First-principles data

## Ag15 Cl3 P4 S16 (I-43d), (110) plane strained biaxially by +3%, remaining dimensions unchanged
r2SCANh results
computed band gap: 2.3 eV

## C<sub>10</sub>H<sub>24</sub>P<sub>2</sub>O<sub>4</sub> (C2/m), uniaxial [001] strain of -2%
RS-DDH results
computed smallest direct gap: 7.092 eV

## trigonal BaSi<sub>2</sub>, uniaxial [1-100] strain of -2%
DFT-r2SCAN results
mean transverse strain: 0.597 %

## Rh1 Ru7 (Fm-3m)
DFT-PBEsol results
density of states within about 0.2 eV of the Fermi level: 0.996 states/eV per atom

## Cd5 Sc4 Zr1 (P4/mmm)
DFT-HSE06 results
computed band gap: 0.0 eV

## Hf2FeIr2CoGa2 (P-4m2)
DFT-HSE06 results
lowest optical phonon at the zone centre (negative if imaginary): 112.8 cm⁻¹

## C1 O1 S1 (R3m)
DFT (LDA) results
mean electron effective mass: 1.25 m_e

## Ir1 Nb1 V4 (F-43m)
PET-OMat-S (machine-learned potential) results
lowest optical phonon at the zone centre (negative if imaginary): 100.7 cm⁻¹

## Fe5 Ga1 Si2 (I4/mmm)
DFT-PBEsol results
shear modulus (Hill average): 144.6 GPa
Young's modulus (Hill average): 364.0 GPa
elastic constant C11: 398.8 GPa
elastic constant C12: 183.1 GPa
elastic constant C13: 174.6 GPa
elastic constant C33: 403.1 GPa

## O1 Zn1 (R3m), (10-10) plane strained biaxially by -3%, remaining dimensions unchanged
Tersoff (force field) results
energy relative to the unstrained cell: 22.39 meV/atom
mean in-plane stress, positive in tension: -10.67 GPa

## Cu4 Ni1 Pt2 (R3m)
DFT-PBEsol results
volume: 13 Å³/atom

## C1 K2 P2 (C2/m)
DFT-PBEsol results
remark: without LO-TO splitting
highest zone-center phonon frequency: 1290 cm-1

## rhombohedral BaBiO<sub>3</sub>
DFT-r2SCAN results
volume: 17 Å³/atom
measured: volume 16.58 Å³/atom (diffraction)

## Ag2 La4 Mg1 Zn1 (R-3m), in the MgSc<sub>4</sub>Ag<sub>2</sub>Zn lattice
DFT-r2SCAN results
computed band gap: 0.0 eV

## Mo5 Ta3 (P4/mmm)
r2SCAN+SOC results
formation energy: -0.2 eV/atom

## Hf1 S3 Sr1 (I4/mcm)
DFT (LDA) results
volume: 22 Å³/atom

## Br4 Cs1 F2 K1 V1 (I-4m2)
DFT-r2SCAN results
hole mass (harmonic mean over directions): 4.075 m_e
largest spin moment on one atom: 0.984 μB

## Ga1 Ni7 (I4/mmm)
MACE-MPA-0 (machine-learned potential) results
bulk modulus: 188 GPa

## urea phase I (CH<sub>4</sub>N<sub>2</sub>O)
rVV10 results
computed band gap: 4.7 eV
measured: optical gap 6.18 eV (optical data)

## Mg1 Ni4 Sn2 Sr1 (R-3m), in the SrMgPd<sub>4</sub>Sn<sub>2</sub> lattice
DFT-r2SCAN results
remark: doubtful: a control may not isolate what it is meant to, or may not be quite as described
density of states within about 0.2 eV of the Fermi level: 0.617 states/eV per atom

## Cu9 Ge1 In2 (P4/mmm), -1% isotropic strain within the (110) plane
r2SCAN+SOC results
computed band gap: 0.0 eV

## C3 Hf2 Mo2 (R3m)
MACE-MPA-0 (machine-learned potential) results
remark: without LO-TO splitting
highest zone-center phonon frequency: 584 cm-1

## Ag1 Pd4 (R-3m), uniaxial [11-20] strain of +1%
EAM (force field) results
volume: 15 Å³/atom

## InAl4P4As (Imm2)
SevenNet-l3i5 (machine-learned potential) results
bulk modulus: 72 GPa

## ordered HgSe<sub>0.125</sub>Te<sub>0.875</sub> (Fmm2)
Stillinger-Weber (force field) results
remark: without LO-TO splitting
highest zone-center phonon frequency: 198 cm-1

## WGeO4 (Pnna), +1% biaxial strain in the (001) plane
DFT-r2SCAN results
remark: doubtful
hole mass (harmonic mean over directions): 2.791 m_e

## ordered In<sub>0.8</sub>Ga<sub>0.2</sub>N (I-4)
SOGGA11 results
volume: 15 Å³/atom

## O4 Sb1 V1 (I4<sub>1</sub>/a)
WC results
computed smallest direct gap: 1.350 eV

## Ga1 N2 Ti3 (P6<sub>3</sub>/mmc), under 10 GPa pressure
DFT-HSE06 results
density of states within about 0.4 eV of the Fermi level: 0.367 states/eV per atom

## Ga2AlN3 (C222)
GAM results
computed smallest direct gap: 2.386 eV
measured: Ga2AlN3 (alloy, P63mc): band gap 4.09 eV (film, photoluminescence peak)

## Ge3 Pt4 Si1 Zr4 (Pm)
DFT-r2SCAN results
elastic Debye temperature: 369.9 K

## Pt2 Se5 Te3 Zr2 (Pm)
DFT (LDA) results
computed band gap: 0.0 eV